Simulation summary

When tetragonal strontium magnesium tungstate (+0.8% axial strain in the [001] direction) is calculated with PBE, the atomic volume is 12.9 A^3/atom.

When BaBe2V2O8 [P-3m1, #164] is calculated with PBE+U, the atomic volume is 15.0 A^3/atom.

When YAgO2 [P6_3/mmc, #194] is calculated with r2SCAN, the atomic volume is 16.5 A^3/atom.

When TiTa2Si6 [C222, #21] is calculated with PET-MAD-S 1.6 (machine-learned potential), the atomic volume is 14.1 A^3/atom.

We ran PET-OMAD-S (machine-learned potential) on ordered In0.5Ga0.25Al0.25N [P3m1, #156] (biaxially strained by +0.5% in the (11-20) plane) and found that its atomic volume is 13.3 A^3/atom.

We ran PET-OMat-S (machine-learned potential) on NiAs-type SnCu and found that its atomic volume is 19.4 A^3/atom. In the lab, SnCu (P63/mmc) shows a volume of 19.33 Å³/atom (diffraction).

When ordered Zr0.25Ti1.75N [Amm2, #38] (-3% axial strain in the [001] direction) is calculated with RPBE, the atomic volume is 13.0 A^3/atom.

We ran MACE-MPA-0 (machine-learned potential) on ordered InSb0.25As0.75 [P-43m, #215] and found that its atomic volume is 31.3 A^3/atom.

We ran rigid-ion Morse (force field) on ordered Ba0.5Sr0.5ZrO3 [Imm2, #44] (at 16 gigapascals) and found that its atomic volume is 13.4 A^3/atom.

We ran LDA on HO [P4_12_12, #92] and found that its atomic volume is 6.3 A^3/atom. In the lab, it shows a volume of 8.24 Å³/atom (diffraction).

When AgNi2Al [F-43m, #216] (at 12 gigapascals) is calculated with optB88-vdW, the atomic volume is 12.3 A^3/atom.

We ran PBE on SrHgPBr [Pmm2] (+1% uniaxial strain along [001]) and found that its atomic volume is 32.2 A^3/atom.

We ran MACE-MPA-0+D3(BJ) (machine-learned potential) on ordered Zn2Ge0.5Si0.5O4 [I-4, #82] (-1% axial strain in the [110] direction) and found that its atomic volume is 11.9 A^3/atom.

When stishovite (silica) (+2.4% axial strain in the [110] direction) is calculated with LDA, the atomic volume is 7.8 A^3/atom. When unstrained SiO2 (P42/mnm) is measured, the volume is 7.75 Å³/atom (diffraction).

We ran PET-OMat-S (machine-learned potential) on PbRuP2 [R3m, #160] (at 4 gigapascals) and found that its atomic volume is 21.9 A^3/atom.

When bcc silver is calculated with LDA, the atomic volume is 16.2 A^3/atom. In experiments on Ag (Fm-3m), the volume is 17.06 Å³/atom (diffraction).

We ran SevenNet-0 (machine-learned potential) on Cu2PbO2 [C2/c, #15] (biaxially strained by -2.25% in the (010) plane) and found that its atomic volume is 15.2 A^3/atom. Experimentally, unstrained Cu2PbO2 (C2/c) has a volume of 15.08 Å³/atom (diffraction).

We ran r2SCAN+D3(BJ) on TaMo2ReS8 [P2/m] and found that its atomic volume is 18.1 A^3/atom.

When aluminum [Cmcm, #63] is calculated with EAM (force field) (remark: doubtful: it relaxed to a cell whose proportions differ from the given one's by over 8%), the atomic volume is 18.1 A^3/atom. As measured, Al (Fm-3m) has a volume of 16.60 Å³/atom (diffraction).

When ordered Ga0.5Al0.5P [P3m1, #156] is calculated with PET-OMat-S (machine-learned potential), the atomic volume is 20.9 A^3/atom.

We ran PBEsol on ordered Sc0.5Ga0.5N [R-3m, #166] and found that its atomic volume is 10.3 A^3/atom.

When cubic lead hafnate (Pm-3m starting model) is calculated with vdW-DF-cx, the atomic volume is 14.1 A^3/atom. When PbHfO3 (Pbam) is measured, the volume is 14.10 Å³/atom (100 K, diffraction).

When Ru7Co [Pmmm, #47] (biaxially strained by +0.8% in the (001) plane) is calculated with SevenNet-l3i5 (machine-learned potential), the atomic volume is 13.8 A^3/atom.

When Hg2ZnTe3 [Imm2, #44] (+2% axial strain in the [010] direction) is calculated with PBE, the atomic volume is 34.5 A^3/atom.